Computed values

Within HSE06@PBE, SiBr$_3$ [C2/m] is found to have a calculated minimum direct energy gap of 5.130 eV.
Within r2SCANh, InGa2SbAs2 [P3m1] is found to have a calculated minimum direct energy gap of 0.227 eV.
Within HSE06@PBE, K4ZnP2 [R-3m] (under biaxial strain of +1% in the (0001) plane) is found to have a calculated minimum direct energy gap of 1.720 eV.
Sr2TiPbO6 [I4/m] was studied in WC, where its calculated minimum direct energy gap equals 1.503 eV.
AlSc$_2$InO$_6$ [R3] ((0001) in-plane biaxial strain of +1.5%, no out-of-plane cell relaxation) was studied in PBEsol, where its calculated minimum direct energy gap equals 3.494 eV.
MoWS$_2$Se$_2$ [Cm] (+1.6% [010] uniaxial strain, lateral dimensions fixed) was studied in GW (G₀W₀@PBE), where its calculated minimum direct energy gap equals 1.722 eV. In experiments on MoWS2Se2 (alloy, P63/mmc), the optical gap is 1.74 eV (nanostructure, UV-Vis absorbance).
Within GW (G₀W₀@PBE), HfSiO$_4$ [F$\bar{4}$3m] (uniaxially strained by -1.2% along [111]) is found to have a calculated minimum direct energy gap of 7.102 eV.
Within HSE06@PBE, Sr2PbO4 [Pbam] is found to have a calculated minimum direct energy gap of 2.818 eV. When it is measured, the optical gap is 1.75 eV (roughly, at room temperature, by diffuse reflectance, on a powder).
Within GW (G₀W₀@PBE), WSnO$_5$ [Pm] is found to have a calculated minimum direct energy gap of 2.151 eV.
Within mBJ, TiSrO$_3$ [P4mm] is found to have a calculated minimum direct energy gap of 3.366 eV. In experiments on TiSrO3 (perovskite, Pm-3m), the smallest direct gap is 3.75 eV (ellipsometry).
K2LiBiCl6 [P4/mmm] was studied in revPBE, where its calculated minimum direct energy gap equals 1.582 eV.
wurtzite AlN [P63mc] was studied in PBEsol0, where its calculated minimum direct energy gap equals 6.189 eV. Measurements on it find a band gap of 6.28 eV.
Within rev-vdW-DF2, MoW3Te8 [Imm2] (-2.25% uniaxial strain along [001]) is found to have a calculated minimum direct energy gap of 0.929 eV.
InScSi$_2$O$_7$ [C2] was studied in HSEsol, where its calculated minimum direct energy gap equals 5.139 eV.
Mg2ZnO3 [P-3m1] was studied in SCAN, where its calculated minimum direct energy gap equals 3.875 eV.
ZrHfGe$_2$O$_8$ [I$\bar{4}$] ((001) in-plane biaxial strain of +3%, no out-of-plane cell relaxation) was studied in HSE06@PBE, where its calculated minimum direct energy gap equals 5.404 eV.
Within PBE, TiHfO$_4$ [Pmn2$_1$] ((001) biaxial strain, ε = +0.75%) is found to have a calculated minimum direct energy gap of 3.425 eV.
Within HSE06, GeSSe [Cc] (-3% [001] uniaxial strain, lateral dimensions fixed) is found to have a calculated minimum direct energy gap of 2.870 eV.
Within PBE, Zn$_2$MgO$_3$ [P6$_3$mc] (at the lattice parameters of CdZn$_2$O$_3$) is found to have a calculated minimum direct energy gap of 1.043 eV. As measured, Zn2MgO3 (alloy, P63mc) has a band gap of 3.99 eV (film, optical transmission).
Ge3Hf3N8 [P-6] (-1% biaxial strain in the (0001) plane) was studied in HSE06, where its calculated minimum direct energy gap equals 2.828 eV.
Within SCAN, GaAl3P3As [R3m] is found to have a calculated minimum direct energy gap of 2.075 eV.
Li2SnF6 [P-31m] was studied in HSE06, where its calculated minimum direct energy gap equals 7.373 eV.
ZnFe2HfO6 [R3] (+2.25% shear strain between [0001] and [11-20]) was studied in PBE0, where its calculated minimum direct energy gap equals 4.402 eV.
LiInF4 [R-3m] (at 2.5 GPa) was studied in PBE, where its calculated minimum direct energy gap equals 4.181 eV.